DFT results

## rock-salt strontium monoxide in Fm-3m
GGA-PBEsol results
mean atomic volume: 16.9 A^3/atom
measured: volume 17.18 Å³/atom (diffraction)